{"compound": "Sc3GeN2", "space_group": "P63/mmc", "method": "r²SCAN", "V/N [Å^3/atom]": 14}
{"compound": "osmium disilicide", "space_group": "Cmce", "method": "r²SCAN", "V/N [Å^3/atom]": 14}
{"compound": "NaCa2IO6", "space_group": "P21/c", "method": "r2SCAN+rVV10", "V/N [Å^3/atom]": 12}
{"compound": "tetragonal RuTa", "observed": "volume = 15.96 Å³/atom (diffraction)", "method": "r²SCAN", "V/N [Å^3/atom]": 16}
{"compound": "As2Ca4O", "space_group": "I-42d", "method": "r2SCAN+rVV10", "V/N [Å^3/atom]": 28}
{"compound": "double perovskite barium indium tantalate", "method": "r²SCAN", "V/N [Å^3/atom]": 14}
{"compound": "Al2Ti", "space_group": "I4_1/amd", "observed": "Al2Ti (Cmmm): volume = 16.09 Å³/atom (diffraction)", "method": "r²SCAN", "V/N [Å^3/atom]": 16}
{"compound": "2H-CuAlO2", "space_group": "P63/mmc", "observed": "volume = 9.99 Å³/atom (diffraction)", "method": "r²SCAN", "V/N [Å^3/atom]": 10}
{"compound": "Ag3Al", "space_group": "Pm-3m", "method": "r²SCAN", "V/N [Å^3/atom]": 17}
{"compound": "ZnC4H2O4·2H2O", "space_group": "P2_1/c", "observed": "volume = 9.06 Å³/atom (298 K, diffraction)", "method": "r2SCAN+rVV10", "V/N [Å^3/atom]": 9}
{"compound": "C2NbTa", "space_group": "R-3m", "method": "r²SCAN", "V/N [Å^3/atom]": 11}
{"compound": "BaO3Ta", "space_group": "Pm-3m", "method": "GGA-PBEsol", "V/N [Å^3/atom]": 13}